compound  symmetry  case  functional  vacuum work function [eV]  experiment
Tm4ZrN5  I4/m  (310) surface  r²SCAN  1.96  -
(121)-oriented orthorhombic SmZn2 surface  Imma  -  r²SCAN  3.48  -
(11-20)-oriented hexagonal SiSn3Zr5 surface  P6_3/mcm  -  r2SCAN+rVV10  4.11  -
(10-14)-oriented rhombohedral C2TaV surface  R-3m  -  PBEsol  4.04  -
(001)-oriented tetragonal BTa2 surface  I4/mcm  -  r²SCAN  5.13  -
(111)-oriented fcc La surface  -  -  r²SCAN  3.23  La (P63/mmc): work function 3.5 eV (photoelectric measurement)
(100)-oriented orthorhombic OSc4Y surface  Cmcm  -  r²SCAN  3.18  -
(2-1-14)-oriented trigonal NOTi6 surface  P-31c  -  r²SCAN  3.37  -
(20-1)-oriented monoclinic Ga3PdSc3 surface  C2/m  -  r²SCAN  3.52  -
(112)-oriented tetragonal BGe2V5 surface  I4/mcm  -  r²SCAN  4.27  -
(10-10)-oriented rhombohedral MgSi8Sr3 surface  R32  -  r²SCAN  3.62  -
α-Ta2C  P-3m1  (01-12) surface  r²SCAN  3.71  -
(40-1)-oriented monoclinic Ir2Mg3P2 surface  C2/m  -  r²SCAN  3.53  -
(112)-oriented monoclinic Cu3Pd4 surface  C2/m  -  r²SCAN  5.05  -
(0001)-oriented hexagonal GeSrZn surface  P-6m2  -  r²SCAN  1.59  -
(101)-oriented tetragonal Al4NiZn surface  I4_1/amd  no spin  r²SCAN  4.41  -